ZrPt2O6 in P-31m; B3LYP; computed energy band gap 3.41 eV
Pt2AgZn in P4/mmm, at 6 gigapascals; r2SCAN; lowest optical phonon frequency at Γ (imaginary shown as negative) 75.54 cm⁻¹
Rb3MoO3F3 in R3; MACE-MPA-0 (machine-learned potential) (remark: without LO-TO splitting); highest Γ-point phonon frequency 847 cm⁻¹
Ti4NbMo3C4 in R3m; PBEsol; formation energy per atom -0.47 eV/atom
Pb3ZnSSe3 in Amm2; r2SCAN; average volume per atom 28.1 Å3/atom
PbGe3C2 in P3m1, at 5 gigapascals; PBEsol; average volume per atom 16.8 Å3/atom
LaAuSn in P63/mmc; r2SCAN; mass density 9.346 g cm⁻³; mean nearest-neighbour (NN) spacing 2.961 Å; lattice constant a 4.716 Å; lattice constant c 8.385 Å; average distance from the La site to its 12 nearest neighbors 3.436 Å
Sr2ZrAlO6 in Fm-3m, cell parameters taken from Sr2TiAlO6; SCAN; DOS within ~0.2 eV of E_F 0.426 states/eV per atom
TiMo5RuAg in Pmm2; HSE03; DOS within ~0.2 eV of E_F 0.702 states/eV per atom
Sc3Pd2Ni in P4/mmm, uniaxial [110] strain of -2%; optB88-vdW (remark: doubtful); ΔE vs. the undeformed cell 2.185 meV atom⁻¹
AgCuZnSiTe3Se in P1; HSE06; average volume per atom 27.1 Å3/atom
SrBaTi2N4 in P4mm; r2SCAN; hole eff. mass (directional harmonic avg.) 0.941 m_0
Y4PSb3 in Cmmm; LDA (remark: without LO-TO splitting); highest Γ-point phonon frequency 242 cm⁻¹
A15 W, uniaxial [110] strain of +1%; EAM (force field); ΔE vs. the undeformed cell 0.973 meV atom⁻¹; uniaxial stress (tension positive) 2.079 GPa
CdAlGaSe3Te in P1, +3% biaxial strain in the (100) plane, other dimensions held; PBEsol; lowest optical phonon frequency at Γ (imaginary shown as negative) 56.48 cm⁻¹; average high-frequency dielectric constant 7.400; n_avg (long-wavelength limit, mean over directions) 2.720
BaAg2Br8 in I422; PBEsol; elastic stiffness coefficient c11 28.11 GPa; elastic stiffness coefficient c12 15.13 GPa; elastic stiffness coefficient c13 14.93 GPa; elastic stiffness coefficient c33 27.38 GPa; elastic stiffness coefficient c44 -0.44 GPa
Sc3TaO in Pm-3m; r2SCAN; average volume per atom 17.3 Å3/atom
W3MoC2Si2 in P3m1; PBEsol+SOC; DOS within ~0.2 eV of E_F 0.539 states/eV per atom
perovskite LaInO3; r2SCAN; mass density 7.119 g cm⁻³; mean nearest-neighbour (NN) spacing 2.209 Å; lattice constant a 5.950 Å; length of lattice vector b 8.251 Å; lattice constant c 5.735 Å; average distance from the La site to its 6 nearest neighbors 2.521 Å; vs expt.: a = 5.92, b = 8.2, c = 5.71 Å (polycrystal, 95% dense, powder X-ray diffraction, on the paper's own axes)
RbSnP in P3m1; LAK; hole eff. mass (directional harmonic avg.) 0.445 m_0
YTlSe2 in P6_3/mmc; PBEsol; average volume per atom 27.8 Å3/atom
IrRhZnSn in F-43m; HSE06; bulk modulus 209 GPa
B2AsN in P-4m2, (001) plane strained biaxially by +1%; r²SCAN+D3(BJ)-ATM; ΔE vs. the undeformed cell 2.652 meV atom⁻¹; ⟨σ_∥⟩ (tension positive) 4.398 GPa
Na3TaSSe3 in R3m; HSE06; average volume per atom 44.7 Å3/atom
Cu2ZnGeTe3S in Cm, +3.6% [010] uniaxial strain, lateral dimensions fixed; r²SCAN+rVV10; ΔE vs. the undeformed cell 10.21 meV atom⁻¹; uniaxial stress (tension positive) 3.568 GPa
gamma′-Ni3Al in Pm-3m, (110) plane strained biaxially by +2.4%; SOGGA; lowest optical phonon frequency at Γ (imaginary shown as negative) 201.1 cm⁻¹
delafossite AgInO2 in R-3m, uniaxial [11-20] strain of -3%; HSE06; lattice constant c 18.99 Å; mass density 7.253 g cm⁻³; mean nearest-neighbour (NN) spacing 2.103 Å; smallest first-neighbour distance of oxygen 2.084 Å; distance from O to its farthest first-shell neighbor 2.195 Å; average lateral strain 0.749 %; vs expt.: unstrained AgInO2 (R-3m): a = 3.277, c = 18.878 Å (diffraction)
Mg2TeSe in P4/mmm, (3,3) superlattice; PET-OMAD-S+D3(BJ) (machine-learned potential); average volume per atom 22.1 Å3/atom
Ca2BiSb2 in Immm, (100) plane strained biaxially by -2.4%; r2SCAN; lattice constant a 4.465 Å; length of lattice vector b 7.576 Å; lattice constant c 8.778 Å; mass density 5.958 g cm⁻³; mean nearest-neighbour (NN) spacing 3.174 Å; smallest first-neighbour distance of antimony 3.025 Å
Cs2Rb3LiF6 in C2; r²SCAN+D4 (remark: doubtful: it includes the strain energy of another functional's geometry); formation energy per atom -2.83 eV/atom
BaLaCuO4 in I4mm; MS1; average volume per atom 14.1 Å3/atom
PdPtAg2 in F222; LDA (remark: doubtful: it includes the strain energy of another functional's geometry); alloy formation enthalpy from the I41/amd parent compounds PdAg and PtAg 0.244 meV atom⁻¹